DFT results

Measurements on Cd3Cs2Te4 (Ibam) find a = 6.667, b = 13.01, c = 15.39 Å (diffraction, on the paper's own axes).
Q: What does vdW-DF3-opt2 give for Cd3Cs2Te4 (Ibam, no. 72)?
A: The unit-cell parameter a is 6.717 Å, the b lattice parameter is 13.160 Å and the cell parameter along the c axis is 15.369 Å.

Experiment gives Pb5P3O12Cl (P63/m) a = 9.97, c = 7.32 Å (apatite).
Q: What does DFT (PBEsol) give for pyromorphite (Pb5P3O12Cl)?
A: The unit-cell parameter a is 9.990 Å and the cell parameter along the c axis is 7.276 Å.

In experiments on ZrS3 (P21/m), a = 5.12, b = 3.62, c = 8.98 Å (powder X-ray diffraction, on the paper's own axes).
Q: What does vdW-DF2 give for ZrS3 (P21/m, no. 11)?
A: The unit-cell parameter a is 5.320 Å, the b lattice parameter is 3.737 Å, the cell parameter along the c axis is 9.333 Å and the β is 96.68 °.

As measured, ZnCaOS (P63mc) has a = 3.757 Å (hexagonal).
Q: What does rVV10 give for ZnCaOS (P63mc, no. 186)?
A: The unit-cell parameter a is 3.775 Å and the cell parameter along the c axis is 11.477 Å.

Experimentally, TeI4 (I41/amd) has a = 16.12, c = 11.2 Å (tetragonal, X-ray diffraction).
Task: estimate the OFR2 result for epsilon-TeI4.
Answer: unit-cell parameter a 16.910 Å and cell parameter along the c axis 11.772 Å

Measurements on Rh2Si (Pnma) find a = 5.41, b = 3.93, c = 7.38 Å (X-ray diffraction, on the paper's own axes).
Q: What does DFT (PBEsol) give for Rh2Si (Pnma)?
A: The unit-cell parameter a is 5.361 Å, the b lattice parameter is 3.921 Å and the cell parameter along the c axis is 7.393 Å.

In experiments on CdF2 (Fm-3m), a = 5.41 Å (CaF2 type).
Q: What does optB86b-vdW give for fluorite CdF2 (Fm-3m)?
A: The unit-cell parameter a is 5.418 Å.

When Li2O (Fm-3m) is measured, a = 4.614 Å (diffraction).
Task: estimate the PBE+D3 result for antifluorite Li2O.
Answer: unit-cell parameter a 4.524 Å

Experiment gives Sc5Si3 (P63/mcm) a = 7.861, c = 5.812 Å (cell quoted from ICSD entry 23932).
Q: What does B3LYP give for Sc5Si3 (P63/mcm)?
A: The unit-cell parameter a is 7.907 Å and the cell parameter along the c axis is 5.898 Å.

As measured, YCsTe3O8 (R-3) has a = 7.377, c = 28.933 Å (298 K, diffraction).
Task: estimate the hybrid DFT (HSE06) result for YCsTe3O8 (R-3, no. 148).
Answer: unit-cell parameter a 7.337 Å and cell parameter along the c axis 29.214 Å

When Mn2BiO5 (Pbam) is measured, a = 7.54, b = 8.534, c = 5.766 Å (diffraction, on the paper's own axes).
Q: What does DFT (PBEsol) give for mullite-type Mn2BiO5?
A: The unit-cell parameter a is 7.428 Å, the b lattice parameter is 8.534 Å and the cell parameter along the c axis is 5.687 Å.

As measured, AuSe (C2/m) has a = 8.363 Å (powder X-ray diffraction, on the paper's own axes).
Q: What does DFT (r2SCAN) give for AuSe (C2/m, no. 12)?
A: The unit-cell parameter a is 8.725 Å, the b lattice parameter is 3.700 Å, the cell parameter along the c axis is 6.378 Å and the β is 105.00 °.

Q: What does hybrid DFT (HSE06) give for W3Eu2O12 (C2/c, no. 15)?
A: The unit-cell parameter a is 7.718 Å, the b lattice parameter is 11.507 Å, the cell parameter along the c axis is 11.471 Å and the β is 109.55 °.

In experiments on PdI2O6 (Pbca), a = 5.839, b = 6.037, c = 15.071 Å (293 K, diffraction, on the paper's own axes).
Q: What does BEEF-vdW give for PdI2O6 (Pbca, no. 61)?
A: The unit-cell parameter a is 6.470 Å, the b lattice parameter is 6.636 Å and the cell parameter along the c axis is 14.837 Å.

In the lab, MgS (F-43m) shows a = 5.62 Å (zincblende).
Task: estimate the optB88-vdW result for zinc-blende MgS.
Answer: unit-cell parameter a 5.674 Å

In the lab, Ta2NiS5 (Cmcm) shows a = 3.415, b = 12.146, c = 15.097 Å (orthorhombic, earlier experimental structure determination, on the paper's own axes).
Task: estimate the LAK result for Ta2NiS5 (Cmcm).
Answer: unit-cell parameter a 3.477 Å, b lattice parameter 12.620 Å and cell parameter along the c axis 15.332 Å

Experimentally, TbInO3 (P63cm) has a = 6.319, c = 12.295 Å (hexagonal YMnO3 type).
Task: estimate the DFT (r2SCAN) result for TbInO3 (P63cm).
Answer: unit-cell parameter a 6.312 Å and cell parameter along the c axis 12.279 Å

Task: estimate the B3LYP result for BaKB5O9 (P21/c, no. 14).
Answer: unit-cell parameter a 6.741 Å, b lattice parameter 14.709 Å, cell parameter along the c axis 8.678 Å and β 104.52 °

Experimentally, Mg (P63/mmc) has a = 3.209, c = 5.211 Å (hcp, 298 K).
Task: estimate the vdW-DF-cx result for hcp Mg (P63/mmc).
Answer: unit-cell parameter a 3.186 Å and cell parameter along the c axis 5.228 Å

Q: What does BEEF-vdW give for Rb4GeP4S12 (C2/c, no. 15)?
A: The unit-cell parameter a is 12.820 Å, the b lattice parameter is 8.304 Å, the cell parameter along the c axis is 24.284 Å and the β is 101.41 °.

In experiments on Cd2GeO4 (Pnma), a = 11.12, b = 6.57, c = 5.19 Å (diffraction, on the paper's own axes).
Task: estimate the vdW-DF2 result for olivine-type Cd2GeO4.
Answer: unit-cell parameter a 11.525 Å, b lattice parameter 6.801 Å and cell parameter along the c axis 5.382 Å

Experiment gives Zr2Ba3S7 (P42/mnm) a = 7.071, c = 25.418 Å (n=2 Ruddlesden-Popper, tetragonal, single crystal, 100 K, single-crystal X-ray diffraction).
Task: estimate the DFT (PBEsol) result for Zr2Ba3S7 (P42/mnm, no. 136).
Answer: unit-cell parameter a 7.052 Å and cell parameter along the c axis 25.036 Å

Measurements on AlRh (Pm-3m) find a = 2.99 Å (CsCl type).
Task: estimate the rev-vdW-DF2 result for CsCl-type AlRh.
Answer: unit-cell parameter a 2.988 Å

Measurements on PdSe (P42/mbc) find a = 11.565, c = 6.998 Å.
Task: estimate the RPBE result for PdSe (P42/mbc).
Answer: unit-cell parameter a 11.880 Å and cell parameter along the c axis 7.191 Å